1. rhombohedral HfZnLa2O6 (R-3), on the lattice of La2ZnPtO6: RS-DDH calculated E_gap 6.23 eV
2. Ti2SiN (R-3m): LAK calculated E_gap 0.00 eV
3. Bi2Te3-type In2Te3, +1.2% uniaxial strain along [0001]: LDA+SOC calculated E_gap 0.00 eV [experimental value: unstrained In2Te3 (α, F-43m): band gap 1.1 eV (298 K)]
4. KGaO2 (I-42d): r²SCAN+D3(BJ) calculated E_gap 3.90 eV
5. GaAlN2 (Pmn21), -4.5% biaxial strain in the (001) plane: HSE06 calculated E_gap 4.41 eV
6. TaVIr6Al4 (I4/mmm): HISS calculated E_gap 0.00 eV
7. monoclinic GaCd2NaSe3S (Cm): r²SCAN+rVV10 calculated E_gap 1.69 eV
8. orthorhombic Sc2S2Se (Immm): r2SCAN calculated E_gap 1.57 eV
9. trigonal AlLa3S6 (P3m1): HSE06 calculated E_gap 1.84 eV
10. CdHgTe2 (Pmc21): HSE06 calculated E_gap 0.70 eV
11. rhombohedral NbLi3S3Te (R3m), -2% biaxial strain in the (0001) plane: DSH calculated E_gap 4.30 eV
12. HfZrPd2Cu2Al2 (P-4m2): HSE12s calculated E_gap 0.00 eV
13. monoclinic TaScO4 (C2/m): DD-RSH-CAM calculated E_gap 6.85 eV
14. rhombohedral Al3Ga2P3As2 (R3m): HSE03+SOC calculated E_gap 1.61 eV
15. hexagonal Ag3Pd2Mg3 (P-62m): LDA (VWN) calculated E_gap 0.00 eV
16. ZnHfS2O (Cc): RS-DDH calculated E_gap 2.28 eV
17. orthorhombic AlGa2NP2 (Imm2): AM05 calculated E_gap 0.38 eV
18. tetragonal AlAsO4 (I-4): HSE06 calculated E_gap 6.52 eV
19. Ti4AsPS4 (P2/m): HISS calculated E_gap 0.00 eV
20. RuPt2Al4 (R-3m): HSE12s+SOC calculated E_gap 0.00 eV
21. 2H-MoTe2 (P63/mmc), +1% biaxial strain in the (0001) plane: HSE06 calculated E_gap 1.15 eV [experimental value: unstrained MoTe2 (2H, P63/mmc): band gap 1.0 eV]
22. orthorhombic SnCaO3 (Imma): GW (G0W0 from r²SCAN) calculated E_gap 4.44 eV [experimental value: SnCaO3 (orthorhombic perovskite): band gap 4.4 eV]
23. tetragonal PdZrGe2 (P4/nmm), on the lattice of ZrAuGe2: PBEsol calculated E_gap 0.00 eV
24. rhombohedral InCa2IO6 (R3): LC-ωPBE calculated E_gap 7.90 eV
25. hexagonal NiScSi (P-62m), on the lattice of ScNiAl: HSE06 calculated E_gap 0.00 eV
26. hexagonal MgCN2 (P6_3/mmc), +0.75% shear strain between [1-100] and [11-20]: GLLB-SC calculated E_gap 6.09 eV
27. tetragonal CuLaBaSe4 (I4mm): r2SCAN calculated E_gap 0.00 eV
28. cubic ZnCo4Sc (F-43m), +4.5% uniaxial strain along [111], other dimensions held: PBEsol+DMFT calculated E_gap 0.00 eV
29. hexagonal AlPdTi (P6_3/mmc): HSE12 calculated E_gap 0.00 eV
30. orthorhombic GaSb (Cmc2_1): LDA (remark: doubtful: the gap is so narrow that the bands may be crossed or inverted) calculated E_gap 0.12 eV [experimental value: GaSb (zinc blende, F-43m): band gap 0.73 eV (300 K, direct)]
31. KLiZnS2 (I-4m2): r²SCAN+rVV10 calculated E_gap 3.01 eV
32. trigonal Zn2MgSe3 (P3m1): HSE06@PBE calculated E_gap 2.55 eV